Task: estimate the r²SCAN result for Na$_{6}$Zn(SO$_{4}$)$_{4}$·2H$_{2}$O in P$\bar{1}$.
Answer: gap slope with pressure 111 meV/GPa, computed gap slope with log volume -4.72 eV, computed least direct gap slope with log volume -4.69 eV and hydrostatic bulk modulus 42.5 GPa

Task: estimate the r²SCAN result for BaCaGeO4 in P21/m.
Answer: gap slope with pressure 78.0 meV/GPa, computed gap slope with log volume -4.64 eV, computed least direct gap slope with log volume -4.64 eV and hydrostatic bulk modulus 59.4 GPa

Task: estimate the r²SCAN result for ZnAgPS$_{4}$ in Pna2$_{1}$.
Answer: gap slope with pressure -34.9 meV/GPa, computed gap slope with log volume 1.44 eV and hydrostatic bulk modulus 41.1 GPa

Q: What does r²SCAN+rVV10 give for Sr4Bi2O in P21/m?
A: The gap slope with pressure is 91.5 meV/GPa, the computed gap slope with log volume is -2.38 eV, the computed least direct gap slope with log volume is -2.38 eV and the hydrostatic bulk modulus is 26.0 GPa.

Q: What does r²SCAN+U give for NiTi(PO4)2 in R3?
A: The gap slope with pressure is 3.7 meV/GPa, the computed gap slope with log volume is -0.53 eV, the computed least direct gap slope with log volume is -0.54 eV, the log moment slope with log volume is -0.03 and the hydrostatic bulk modulus is 142 GPa.

Task: estimate the r²SCAN result for GaIr$_{2}$Ta$_{2}$Sb in I$\bar{4}$2d.
Answer: gap slope with pressure -1.1 meV/GPa, computed gap slope with log volume 0.22 eV, computed least direct gap slope with log volume 0.22 eV and hydrostatic bulk modulus 202 GPa

Task: estimate the r²SCAN result for CaLi$_{4}$As$_{2}$ in R$\bar{3}$m.
Answer: gap slope with pressure -16.8 meV/GPa, computed gap slope with log volume 0.70 eV, computed least direct gap slope with log volume -2.55 eV and hydrostatic bulk modulus 41.7 GPa

Task: estimate the r²SCAN+rVV10 result for CH$_{4}$NaO$_{7}$P$_{2}$Sm in P2$_{1}$/c (remark: 4f levels left out).
Answer: gap slope with pressure 85.0 meV/GPa, computed gap slope with log volume -5.20 eV, computed least direct gap slope with log volume -5.13 eV and hydrostatic bulk modulus 61.2 GPa

Task: estimate the r²SCAN result for Cu2TiF8 in C2/m.
Answer: gap slope with pressure -26.2 meV/GPa, computed gap slope with log volume 1.55 eV, computed least direct gap slope with log volume 1.56 eV, log moment slope with log volume -0.02 and hydrostatic bulk modulus 59.0 GPa

Q: What does r²SCAN+U+rVV10 give for C2H10Cr2N2O7 in C2/c?
A: The gap slope with pressure is -31.5 meV/GPa, the computed gap slope with log volume is 0.88 eV, the computed least direct gap slope with log volume is 0.59 eV and the hydrostatic bulk modulus is 28.0 GPa.

Q: What does r²SCAN give for CuAu-ordered InCuS$_{2}$ in P$\bar{4}$m2?
A: The gap slope with pressure is 43.8 meV/GPa, the computed gap slope with log volume is -3.25 eV, the computed least direct gap slope with log volume is -3.25 eV and the hydrostatic bulk modulus is 74.3 GPa.
When InCuS2 (I-42d) is measured, the bulk modulus is 75 GPa.

Task: estimate the r²SCAN result for Ba2Cu3VS6 in C2/c.
Answer: gap slope with pressure 0.5 meV/GPa, computed gap slope with log volume -0.02 eV, computed least direct gap slope with log volume -0.16 eV and hydrostatic bulk modulus 39.5 GPa

Q: What does r²SCAN+rVV10 give for C$_{6}$H$_{9}$GdO$_{9}$ in P2$_{1}$?
A: The gap slope with pressure is 73.5 meV/GPa, the computed gap slope with log volume is -1.79 eV, the computed least direct gap slope with log volume is -1.84 eV, the log moment slope with log volume is 0.00 and the hydrostatic bulk modulus is 24.3 GPa.

Task: estimate the r²SCAN+rVV10 result for C14H20Cl2N2Na2O7S2 in C2.
Answer: gap slope with pressure -17.5 meV/GPa, computed gap slope with log volume 0.30 eV, computed least direct gap slope with log volume 0.12 eV and hydrostatic bulk modulus 17.0 GPa

Task: estimate the r²SCAN result for Pt$_{3}$CdO$_{6}$ in Cmmm.
Answer: gap slope with pressure 12.8 meV/GPa, computed gap slope with log volume -2.79 eV, computed least direct gap slope with log volume -2.75 eV and hydrostatic bulk modulus 218 GPa

Task: estimate the r²SCAN+rVV10 result for AuRbBr$_{3}$ in C2/m.
Answer: gap slope with pressure -293 meV/GPa, computed gap slope with log volume 5.30 eV, computed least direct gap slope with log volume 5.23 eV and hydrostatic bulk modulus 18.1 GPa

Task: estimate the r²SCAN+rVV10 result for C$_{6}$H$_{4}$ClCu$_{2}$N$_{5}$ in Cc.
Answer: gap slope with pressure -19.6 meV/GPa, computed gap slope with log volume 0.52 eV, computed least direct gap slope with log volume 0.42 eV and hydrostatic bulk modulus 26.6 GPa

Q: What does r²SCAN give for half-Heusler NiYSb?
A: The gap slope with pressure is 5.4 meV/GPa, the computed gap slope with log volume is -0.53 eV, the computed least direct gap slope with log volume is -1.87 eV and the hydrostatic bulk modulus is 97.9 GPa.

Task: estimate the r²SCAN+rVV10 result for ordered FeTe$_{0.75}$S$_{0.25}$ in P4mm.
Answer: gap slope with pressure -71.5 meV/GPa, computed gap slope with log volume 1.68 eV, computed least direct gap slope with log volume 1.67 eV, log moment slope with log volume 0.22 and hydrostatic bulk modulus 23.5 GPa

Q: What does r²SCAN give for SnCa$_{5}$S$_{6}$ in C2/m?
A: The gap slope with pressure is -78.9 meV/GPa, the computed gap slope with log volume is 4.80 eV, the computed least direct gap slope with log volume is 4.61 eV and the hydrostatic bulk modulus is 60.8 GPa.

Q: What does r²SCAN+U+rVV10 give for C$_{10}$H$_{20}$MnO$_{12}$ in P$\bar{1}$?
A: The gap slope with pressure is -42.0 meV/GPa, the computed gap slope with log volume is 0.88 eV, the computed least direct gap slope with log volume is 0.88 eV, the log moment slope with log volume is 0.00 and the hydrostatic bulk modulus is 20.9 GPa.

Q: What does r²SCAN+rVV10 give for Rb2HgTe in Fm-3m?
A: The gap slope with pressure is -1.0 meV/GPa, the computed gap slope with log volume is 0.02 eV, the computed least direct gap slope with log volume is -1.23 eV and the hydrostatic bulk modulus is 17.1 GPa.

Q: What does r²SCAN give for Zr2RuPdBi2 in I-42d?
A: The gap slope with pressure is 7.5 meV/GPa, the computed gap slope with log volume is -0.95 eV, the computed least direct gap slope with log volume is -0.93 eV and the hydrostatic bulk modulus is 126 GPa.

Task: estimate the r²SCAN+U result for FeMg$_{2}$TeO$_{6}$ in P1.
Answer: gap slope with pressure 9.4 meV/GPa, computed gap slope with log volume -1.45 eV, computed least direct gap slope with log volume -1.45 eV, log moment slope with log volume 0.02 and hydrostatic bulk modulus 153 GPa

Q: What does r²SCAN give for Cr$_{2}$ZnO$_{7}$ in P2$_{1}$?
A: The gap slope with pressure is 14.3 meV/GPa, the computed gap slope with log volume is -0.11 eV, the computed least direct gap slope with log volume is 0.07 eV and the hydrostatic bulk modulus is 7.5 GPa.

Q: What does r²SCAN+rVV10 give for GeSiSe$_{3}$ in C2/m?
A: The gap slope with pressure is -49.4 meV/GPa, the computed gap slope with log volume is 1.02 eV, the computed least direct gap slope with log volume is 0.76 eV and the hydrostatic bulk modulus is 20.6 GPa.

Task: estimate the r²SCAN result for Li4Be3(AsO4)3Cl in P-43n.
Answer: gap slope with pressure 73.0 meV/GPa, computed gap slope with log volume -4.84 eV, computed least direct gap slope with log volume -4.84 eV and hydrostatic bulk modulus 66.3 GPa

Task: estimate the r²SCAN+U result for Mn$_{3}$SiO$_{4}$F$_{2}$ in Pnma.
Answer: gap slope with pressure 3.1 meV/GPa, computed gap slope with log volume -0.36 eV, computed least direct gap slope with log volume -0.36 eV, log moment slope with log volume 0.07 and hydrostatic bulk modulus 117 GPa

Q: What does r²SCAN give for NiCN$_{2}$ in P6$_{3}$/mmc?
A: The gap slope with pressure is -14.3 meV/GPa, the computed gap slope with log volume is 1.74 eV, the computed least direct gap slope with log volume is 0.98 eV, the log moment slope with log volume is 0.37 and the hydrostatic bulk modulus is 122 GPa.

Q: What does r²SCAN give for MnSiN$_{2}$ in Pna2$_{1}$?
A: The gap slope with pressure is -13.0 meV/GPa, the computed gap slope with log volume is 2.51 eV, the computed least direct gap slope with log volume is 2.48 eV, the log moment slope with log volume is 0.30 and the hydrostatic bulk modulus is 193 GPa.

Task: estimate the r²SCAN+rVV10 result for Mg$_{3}$[BPO$_{4}$(OH)$_{3}$]$_{2}$·6H$_{2}$O in P$\bar{1}$.
Answer: gap slope with pressure 117 meV/GPa, computed gap slope with log volume -6.57 eV, computed least direct gap slope with log volume -7.39 eV and hydrostatic bulk modulus 56.2 GPa

Task: estimate the r²SCAN result for ordered In$_{0.5}$Ga$_{0.5}$N in I$\bar{4}$2d.
Answer: gap slope with pressure 26.0 meV/GPa, computed gap slope with log volume -4.31 eV, computed least direct gap slope with log volume -4.31 eV and hydrostatic bulk modulus 166 GPa